Mg4AgPt3Sb4 [P-43m]
functional: PBEsol
formation energy from the elements: -0.60 eV per atom

Ta2Nb3W [Cm]
functional: PET-MAD-S 1.6 (machine-learned potential)
formation energy from the elements: -0.01 eV per atom

Al2In3N5 [Imm2]
functional: PET-OMAD-S (machine-learned potential)
formation energy from the elements: -0.56 eV per atom

Zr2Ni2Sn [Cmmm]
functional: r²SCAN-L
formation energy from the elements: -0.53 eV per atom

YScNi2Al4 [Amm2]
functional: r2SCAN
formation energy from the elements: -0.68 eV per atom

LuAg2 [I4/mmm]
functional: r2SCAN
formation energy from the elements: -0.32 eV per atom

RbMgSbCl6 [P312]
functional: PET-OMAD-S+D3(BJ) (machine-learned potential)
formation energy from the elements: -1.57 eV per atom

orthorhombic Ti3Sn
functional: PET-OMat-S (machine-learned potential)
formation energy from the elements: -0.31 eV per atom

Nb4TaC2N3 [P-6m2]
functional: r²SCAN+SOC
formation energy from the elements: -0.93 eV per atom

In3Al3Sb5As [P3m1]
functional: PBEsol
formation energy from the elements: -0.10 eV per atom

Ga4NAs2P [P3m1]
functional: revTPSS
remark: doubtful: it includes the strain energy of another functional's geometry
formation energy from the elements: -0.15 eV per atom

Br3F [Cmc2_1]
functional: PBEsol+D3
formation energy from the elements: -0.68 eV per atom

BaMgS2O8 [R-3]
functional: PBEsol
formation energy from the elements: -2.20 eV per atom

CsBiTe2 [R-3m]
functional: PET-OMAD-S (machine-learned potential)
formation energy from the elements: -0.61 eV per atom

SnSe [Cmc2_1]
functional: rev-vdW-DF2
formation energy from the elements: -0.47 eV per atom
experiment: SnSe (Pnma): formation enthalpy -83.27 kJ/mol (298 K, Knudsen effusion mass spectrometry)

LuYInGa [P4mm]
functional: r2SCAN
formation energy from the elements: -0.59 eV per atom

CrGa2S4 [P-3m1]
functional: r²SCAN+rVV10
formation energy from the elements: -0.89 eV per atom

MgZnGa [P6_3/mmc]
functional: AM05
formation energy from the elements: -0.10 eV per atom

Cu3AsSe4 [P-43m]
functional: PBEsol
formation energy from the elements: -0.12 eV per atom
experiment: Cu3AsSe4 (I-42m): formation enthalpy -146.3 kJ/mol (powder, 298 K, EMF)

HfZrCdAg [P4mm]
functional: r2SCAN
formation energy from the elements: -0.12 eV per atom

RbBiCl3F [Cm]
functional: HSE06
formation energy from the elements: -1.71 eV per atom

Cu2GaAl3 [P-4m2]
functional: GAM
formation energy from the elements: 0.28 eV per atom

GaSbSeTe2 [C2/m]
functional: HSE06+D3(BJ)
remark: doubtful: it relaxed to a cell whose proportions differ from the given one's by over 8%
formation energy from the elements: -0.27 eV per atom

Ca3Mg3La4 [P2/m]
functional: PET-MAD-S 1.6 (machine-learned potential)
remark: doubtful
formation energy from the elements: -0.04 eV per atom

BaCuAs2 [R-3m]
functional: r²SCAN+SOC
formation energy from the elements: -0.44 eV per atom

La6IrO12 [R-3]
functional: mBEEF
remark: doubtful: it includes the strain energy of another functional's geometry
formation energy from the elements: -3.20 eV per atom

Ag2LuBiTe4 [P2/m]
functional: AM05
formation energy from the elements: -0.42 eV per atom

Lu2Y2GaN5 [R-3m]
functional: r2SCAN
formation energy from the elements: -1.59 eV per atom

NiCu2 [I4/mmm]
functional: PET-OMat-S (machine-learned potential)
formation energy from the elements: 0.01 eV per atom

Zr6ScGa2N3 [C2/m]
functional: r2SCAN
formation energy from the elements: -1.10 eV per atom

BaSrPd2P2 [P-3m1]
functional: r2SCAN
formation energy from the elements: -1.10 eV per atom

BiScSb2S6 [R3m]
functional: SevenNet-l3i5+D3(BJ) (machine-learned potential)
formation energy from the elements: -0.77 eV per atom